{"formula": "ordered Mg0.25Zn0.75O", "sg": "Cm", "case": "(010) face, film thickness 4.9 Å", "expt.": "Mg0.25Zn0.75O (alloy, P63mc): band gap 3.83 eV (film, optical absorption)", "xc": "PBE0@PBE", "calculated smallest direct gap [eV]": 4.411}
{"formula": "Cd2ZnS2Se", "sg": "Imm2", "case": "(100) surface, 6.1 Å film", "xc": "HSE06@PBE", "calculated smallest direct gap [eV]": 2.792}